First-principles data

With DFT-r2SCAN, we obtain for In3V2As3 (space group R32) a density of electronic states g(E) within roughly 0.2 eV on either side of the Fermi level of 0.399 states/eV per atom, a spin polarization near the Fermi level of 27.48 % and a maximum spin magnetic moment on a single atom of 2.166 μB.
With DFT-PBEsol, we obtain for a free-standing 2D crystal of Mn4Se3Te (uniaxial ε = +1.5% along the shortest lattice translation) a density of electronic states g(E) within roughly 0.2 eV on either side of the Fermi level of 0.479 states/eV per atom, a spin polarization near the Fermi level of 37.96 %, a maximum spin magnetic moment on a single atom of 1.588 μB, an elastic strain energy of 0.455 meV atom⁻¹ and a uniaxial stress (tension positive) of 0.400 N/m.
Calculations on Sc2PBr2Cl (space group No. 47) (+2% (010) biaxial strain, out-of-plane dimension fixed) with DFT-PBE yield a density of electronic states g(E) within roughly 0.2 eV on either side of the Fermi level of 0.350 states/eV per atom, an elastic strain energy of 8.670 meV atom⁻¹ and a half-trace of the in-plane stress tensor (compression negative) of 2.733 GPa.
With GFN1-xTB (tight binding), we obtain for Ti3GeO8 (space group No. 156) (+2% (11-20) biaxial strain, out-of-plane dimension fixed) a calculated bandgap energy of 3.1 eV.
Calculations on AlGa5N5P (space group No. 156) ((0001)-plane biaxial strain: +1.5%) with PET-OMAD-S (machine-learned potential) yield a volume of 13 Å3/atom.
Calculations on SrSbP (space group No. 129) ((001)-plane biaxial strain: +1.6%) with DFT-r2SCAN yield an elastic strain energy of 5.348 meV atom⁻¹ and a half-trace of the in-plane stress tensor (compression negative) of 1.814 GPa.
Calculations on TaLaP2F2 (space group No. 166) with DFT-PBE yield an enthalpy of formation of -1.4 eV/atom.
Calculations on Pd5Ge2Si3 (space group No. 12) (pressure: 2 GPa) with DFT-PBEsol yield a volume of 15 Å3/atom.
Calculations on L12 Cu3Pd with DFT-PBEsol yield a frequency of the lowest Γ-point optical mode (negative values denote imaginary frequencies) of 152.8 cm⁻¹.
Calculations on hafnium silicate (space group No. 187) with PET-OMat-S (machine-learned potential) yield a volume of 23 Å3/atom. When HfSiO4 (I41/amd) is measured, the volume is 10.73 Å³/atom (diffraction).
Calculations on Al3Ga2P2As3 (space group No. 8) ((001)-plane biaxial strain: +2.4%) with DFT-PBE yield a volume of 23 Å3/atom.
With DFT-PBEsol, we obtain for Sn2AgAu5 (space group No. 38) (pressure: 5 GPa) a volume of 18 Å3/atom.
With PBE+U, we obtain for FeCoLi2F7 (space group No. 74) a net spin moment of 0.2 μB/atom.
With MACE-MPA-0 (machine-learned potential), we obtain for NbW2CrC4 (space group No. 25) an enthalpy of formation of 0.0 eV/atom.
Calculations on indium (space group No. 221) with DFT-PBE yield a volume of 30 Å3/atom. Measurements on In (I4/mmm) find a volume of 26.14 Å³/atom (diffraction).
Calculations on WSb2 (space group No. 58) with WC yield a density of electronic states g(E) within roughly 0.4 eV on either side of the Fermi level of 0.752 states/eV per atom.
Calculations on CdZnO2 (space group No. 123) ((100)-plane biaxial strain: +3.6%) with MACE-MPA-0 (machine-learned potential) yield an elastic strain energy of 20.79 meV atom⁻¹ and a half-trace of the in-plane stress tensor (compression negative) of 7.421 GPa.
With rigid-ion Morse (force field), we obtain for Ti2SrCaO6 (space group No. 38) ((001)-plane biaxial strain: -1%) (remark: doubtful) a volume of 12 Å3/atom.
With DFT (LDA), we obtain for MoTiGe (space group No. 189) a density of electronic states g(E) within roughly 0.2 eV on either side of the Fermi level of 0.885 states/eV per atom.
With DFT-PBE, we obtain for B20 nickel monosilicide (-1.5% strain applied along the [110] axis) a crystallographic density D_x of 6.275 g/cm3, an average nearest-neighbour interatomic distance of 2.364 Å, a minimum distance from Si to its nearest neighbors of 2.355 Å, a first-shell Si bond distance (max.) of 2.460 Å and a mean lateral strain ε_lat of 0.507 %. When unstrained NiSi (Pnma) is measured, the density is 5.99 g/cm³.
With DFT-r2SCAN, we obtain for bcc silver a volume of 17 Å3/atom. Experiment gives Ag (Fm-3m) a volume of 17.06 Å³/atom (diffraction).
With r2SCAN+rVV10, we obtain for rhombohedral boron subnitride B13N2 a calculated bandgap energy of 0.0 eV.
With DFT-PBE, we obtain for InCd (space group No. 187) a volume of 26 Å3/atom.
With CHGNet 0.3.0 (machine-learned potential), we obtain for vacancy-ordered double perovskite cesium hexachlorostannate ((001)-plane biaxial strain: -2%) a volume of 34 Å3/atom. In the lab, unstrained Cs2SnCl6 (Fm-3m) shows a volume of 30.77 Å³/atom (diffraction).
With DFT-PBE, we obtain for BiCs (space group No. 14) a volume of 53 Å3/atom.
Calculations on GeSi5 (space group No. 10) (pressure: 1 GPa) with DFT-PBEsol (remark: without LO-TO splitting) yield a top zone-centre optical mode of 508 cm⁻¹.
With DFT-PBE, we obtain for In3PtCo2Dy3 (space group No. 189) an enthalpy of formation of -0.5 eV/atom.
Calculations on FeSc3C4 (space group No. 71) with WC yield a net spin moment of 0.1 μB/atom.
With PBE+D3(BJ), we obtain for Sb4Se3Te3 (space group No. 31) ((010)-plane biaxial strain: +0.5%) a m_e* of 0.11 m_e.
With DFT-PBEsol, we obtain for a sheet of SnSe2 an electron affinity χ of 5.2 eV.
Calculations on PdRu3Si4 (space group Amm2) with MACE-MPA-0 (machine-learned potential) yield an arithmetic mean of the Voigt and Reuss shear moduli of 73.84 GPa and an E_VRH of 193.2 GPa.
With DFT-PBE, we obtain for SrCaPBr (space group P4/mmm) (remark: doubtful: it includes the strain energy of another functional's geometry) an enthalpy of formation of -1.5 eV/atom.